First-principles data

hexagonal ScB₅N₆ (space group P6̄m2, no. 187) by LDA → N(E) within ~0.4 eV of EF 0.128 states/eV per atom
wurtzite-derived ZnSiN₂ by r2SCAN+SOC → calculated bandgap 3.87 eV
Ag3Sb (space group Pmm2), +1.5% biaxial strain in the (001) plane by PET-OMAD-S (machine-learned potential) → volume 19.0 Å3/atom [experiment: unstrained Ag3Sb (Pmm2): volume 18.93 Å³/atom (diffraction)]
trigonal SnHf₂CGe₂ (space group P3m1, no. 156) by PET-MAD-S 1.6 (machine-learned potential) (remark: doubtful: it includes the strain energy of another functional's geometry) → enthalpy of formation 0.27 eV per atom
monoclinic CrTi₂VC₄ (space group C2/m, no. 12), +0.8% biaxial strain in the (100) plane by MACE-MPA-0 (machine-learned potential) → volume 9.3 Å3/atom
tetragonal YB₅C (space group P4mm, no. 99) by MACE-MPA-0 (machine-learned potential) → elastic constant C11 375.7 GPa, elastic constant C12 66.28 GPa, elastic constant C13 32.60 GPa, elastic constant C33 312.9 GPa, elastic constant C44 -14.03 GPa
rhombohedral HfVCN (space group R3m, no. 160) by PET-MAD-S 1.6 (machine-learned potential) → K0 253 GPa
monoclinic LiTaO₃ (space group C2/c, no. 15), -2% biaxial strain in the (100) plane by MACE-MPA-0 (machine-learned potential) → E_strain 4.053 meV per atom, mean in-plane stress σ∥ (positive = tensile) -2.700 GPa
zinc blende BP, +2.4% biaxial strain in the (001) plane, other dimensions held by PW91 → calculated smallest direct gap 3.123 eV [experiment: BP (F-43m): smallest direct gap 4.25 eV (film, photo- and electroreflectance)]
tetragonal Ti₅CoSb₂ (space group I4/mcm, no. 140), +1.5% biaxial strain in the (100) plane by GGA-PBE → calculated bandgap 0.00 eV
Ni4Au5Sn3 (space group P3m1) by SevenNet-0 (machine-learned potential) (remark: doubtful: it relaxed to a cell whose proportions differ from the given one's by over 8%; without LO-TO splitting) → highest-frequency Γ mode without LO–TO splitting 191 cm⁻¹
rock salt GaAs (space group Fm3̄m, no. 225) by PW91 → volume 20.0 Å3/atom [experiment: GaAs (F-43m): volume 22.59 Å³/atom (diffraction)]
rhombohedral SrAl₂PbO₆ (space group R32, no. 155), at 12 GPa by PET-OMAD-S (machine-learned potential) → volume 10.0 Å3/atom
ZrSi4C5 (space group P3m1) by GGA-PBEsol → average electron effective mass 0.27 mₑ
Ni9Al2Ge (space group P4/mmm), +0.75% biaxial strain in the (100) plane by GGA-PBEsol → maximum spin magnetic moment on a single atom 0.237 Bohr magnetons, E_strain 0.946 meV per atom, mean in-plane stress σ∥ (positive = tensile) 1.740 GPa
cubic ZrO₂ (space group Fm3̄m, no. 225) by vdW-DF-cx+U → volume 10.9 Å3/atom [experiment: volume 10.99 Å³/atom (diffraction)]
rhombohedral Cd₅SSe₄ (space group R3m, no. 160) by GGA-PBEsol → hole effective mass (harmonic mean over directions) 0.154 mₑ, VRH shear modulus G 15.76 GPa, Hill-averaged Young's modulus 43.09 GPa, elastic constant C11 79.96 GPa, elastic constant C12 43.21 GPa
trigonal LaYO₃ (space group P3m1, no. 156), +3% biaxial strain in the (0001) plane by GGA-PBEsol (remark: without LO-TO splitting) → highest-frequency Γ mode without LO–TO splitting 494 cm⁻¹
trigonal Al₃NPAs (space group P3m1, no. 156) by LDA → VRH shear modulus G 42.18 GPa, Hill-averaged Young's modulus 110.5 GPa, elastic constant C11 146.3 GPa, elastic constant C12 70.35 GPa, elastic constant C13 56.54 GPa, elastic constant C33 216.1 GPa
TaW2Mo2C5 (space group P3m1) by r²SCAN → lattice constant a 2.934 angstrom, c 28.40 angstrom, theoretical density 12.56 g/cm^3, mean NN distance 2.194 angstrom, shortest center-to-vertex distance in the Ta coordination polyhedron 2.262 angstrom, maximum distance from Ta to its first-shell neighbors 2.264 angstrom
LiBiS2 (space group R-3m) by GGA-PBE → volume 21.9 Å3/atom
orthorhombic Sr₂OI₂ (space group Ibam, no. 72), +1% biaxial strain in the (100) plane by HSE06@PBE → calculated smallest direct gap 4.361 eV
trigonal In₅AlP₅As (space group P3m1, no. 156), +1.6% uniaxial strain along [1-100] by GFN1-xTB (tight binding) → E_strain 1.348 meV per atom, uniaxial tensile stress (negative in compression) 1.081 GPa
orthorhombic Mn₂PtNi₅ (space group Cmmm, no. 65), +2% uniaxial strain along [100] by PW91 → N(E) within ~0.2 eV of EF 0.915 states/eV per atom, spin polarization near EF 4.36 %, maximum spin magnetic moment on a single atom 3.350 Bohr magnetons